Calculated properties

[N12] niobium chromium indium boride (NbCr2InB4) (space group Pmmm): density of electronic states g(E) within roughly 0.2 eV on either side of the Fermi level = 0.548 states/eV per atom
[GGA-PBEsol] molybdenum aluminum carbide (Mo5Al2C3) (space group R-3m): volume = 12.6 A^3/atom
[GGA-PBEsol] NaScAsH (space group P63mc): volume = 19.1 A^3/atom
[GGA-PBEsol] ordered Mg0.5Zn0.5Te (space group Pmn21), [100] axis strained uniaxially by +1%: theoretical band-gap energy = 1.67 eV
[PET-OMat-S (machine-learned potential)] lutetium copper phosphide (LuCu3P2) (space group P-3m1): single-crystal elastic constant C11 = 210.7 GPa, single-crystal elastic constant C12 = 100.8 GPa, single-crystal elastic constant C13 = 72.19 GPa, single-crystal elastic constant C33 = 135.1 GPa, single-crystal elastic constant C44 = 15.78 GPa
[HSE] lead magnesium zinc telluride (Pb2MgZnTe4) (space group Pm): theoretical band-gap energy = 1.60 eV
[HSE] α-cristobalite germanium oxide, [100] axis strained by +2%, remaining dimensions unchanged: theoretical minimum vertical band gap = 5.528 eV, E(ε) − E(0) = 0.646 meV/atom, uniaxial stress (tension positive) = 0.921 GPa [lab value: unstrained GeO2 (rutile, P42/mnm): band gap = 4.68 eV (10 K, optical absorption)]
[GGA-PBEsol] Zr6GeSb2 (space group P-62m), ordering with P-62m symmetry, 42% of pairs unlike: E_form = -0.70 eV/atom
[DD-RSH-CAM] Cs2AuBi (space group Cmcm), +3% biaxial strain in the (001) plane: theoretical minimum vertical band gap = 1.383 eV
[rMGGAC] SrGeF6 (space group R-3): theoretical band-gap energy = 7.71 eV
[r²SCAN] InGa2AlAs4 (space group Pm), +0.75% uniaxial strain along [100]: distance from gallium to the furthest atom in its first coordination sphere = 2.514 angstrom
[r²SCAN] copper indium telluride (CuInTe2) (space group Pmn21), -1.5% isotropic strain within the (001) plane: E(ε) − E(0) = 2.544 meV/atom, mean in-plane normal stress in the tension-positive convention = -0.910 GPa
[r²SCAN] intermetallic Mo4Ag3 (space group Fmmm): volume = 16.2 A^3/atom
[AM05] intermetallic TiW (space group Cmmm): density of electronic states g(E) within roughly 0.4 eV on either side of the Fermi level = 1.280 states/eV per atom
[SevenNet-l3i5 (machine-learned potential)] stannic oxide (SnO2) (space group Fd-3m): E_form = -1.45 eV/atom [lab value: SnO2 (rutile, P42/mnm): formation enthalpy = -138.8 kcal/mol, or -2.006 eV/atom]
[GGA-PBEsol] intermetallic FePtZnCu (space group I-4m2): density of electronic states g(E) within roughly 0.2 eV on either side of the Fermi level = 0.390 states/eV per atom, avg. Fermi velocity v_F = 4.792 10⁵ m/s, spin polarization P close to the Fermi level = -17.32 %, maximum local spin moment = 2.712 μB, magnetocrystalline anisotropy constant K (K > 0 for an easy axis) = -4.371 MJ/m³, element-resolved orbital moment for the most magnetic element = 0.090 μB